| Compound | Symmetry | lab value | Functional | Average volume per atom [Å³ per atom] |
|---|---|---|---|---|
| Cu3SiS4 | Pmn2_1 | - | DFT (PBE) | 18 |
| 3R-CuAlO2 | - | volume = 10.04 Å³/atom (diffraction) | r2SCANh | 10 |
| YHfO2N | P1 | - | r2SCAN meta-GGA | 13 |
| K2C2O5 | C2 | - | r2SCAN meta-GGA | 14 |